First-principles data

C3I3N3 (space group #167) | rVV10 (remark: without LO-TO splitting) | maximum zone-center phonon frequency (no LO-TO splitting): 1370 cm-1 [lab value: C3I3N3 (R3m): highest zone-centre phonon 2172 cm⁻¹ (78 K, Raman)]